Benchmark for K4MgW3O12 (P-1)

Volume
- calculated, r²SCAN: 17.6 Å³/atom
- experiment: 17.53 Å³/atom (293 K, diffraction)